DFT results

TaLiNa2S4 [No. 111], +2% uniaxial strain along [100] / DFT (PBEsol) / volume 36.2 A^3/atom
CaBeF4 [I41/a] / optPBE-vdW / volume 11.3 A^3/atom
NbPd2 [Immm], at 4 GPa / TM / volume 15.1 A^3/atom
Al3Ni2Sr [No. 191] / SevenNet-l3i5 (machine-learned potential) / volume 17.4 A^3/atom
ordered Mg0.125Cd0.875S0.125Se0.875 [No. 156] / r2SCAN+SOC / volume 28.1 A^3/atom
Ca2HfZrSbP3 [Pm], +0.5% biaxial strain in the (001) plane / DFT (r2SCAN) / volume 22.9 A^3/atom
Ni2MnGd2 [No. 71] / hybrid DFT (HSE06) (remark: doubtful: it relaxed to a cell whose proportions differ from the given one's by over 8%) / volume 19.9 A^3/atom
Ga2CaSiPN3 [No. 8] / SevenNet-0 (machine-learned potential) / volume 14.4 A^3/atom
wurtzite AlN, -1.5% biaxial strain in the (11-20) plane / DFT (r2SCAN) / volume 10.2 A^3/atom [experiment: unstrained AlN (P63mc): volume = 10.43 Å³/atom (diffraction)]
orthorhombic WP2 / hybrid DFT (HSE06) / volume 14.5 A^3/atom [experiment: volume = 14.64 Å³/atom (diffraction)]
Al3CuRhPt [No. 25] / DFT (r2SCAN) / volume 16.2 A^3/atom
Ga3BN3P [No. 156] / PET-OMat-S (machine-learned potential) / volume 11.9 A^3/atom
Al3Mo4 [No. 191] / DFT (r2SCAN) / volume 14.9 A^3/atom
PtTl2IBr5 [No. 107] / SCAN+rVV10 / volume 30.6 A^3/atom
PdRb2SSe [No. 44] / DFT (r2SCAN) / volume 28.0 A^3/atom
InCd2PN4 [No. 31] / hybrid DFT (HSE06) / volume 13.3 A^3/atom
ZnHfO3 [R3c] / DFT (r2SCAN) / volume 11.5 A^3/atom
Sb4Se4BrCl3 [P3m1], -3.6% uniaxial strain along [1-100] / r2SCAN+D3(BJ) / volume 28.5 A^3/atom
SrRh2B2N [I4/mmm] / DFT (r2SCAN) / volume 12.5 A^3/atom
hcp Hf [P63/mmc], -1% biaxial strain in the (10-10) plane / DFT (PBEsol) / volume 21.3 A^3/atom [experiment: unstrained Hf (P63/mmc): volume = 22.38 Å³/atom (diffraction)]
Ga3Cu2Ca [No. 191] / r2SCAN+SOC / volume 16.5 A^3/atom
Hf3TiN4 [Pmmm] / DFT (PBEsol) / volume 11.0 A^3/atom
Ni5Ir [No. 65] / DFT (r2SCAN) / volume 11.3 A^3/atom
SrB2C2 [No. 140] / SG4 / volume 11.6 A^3/atom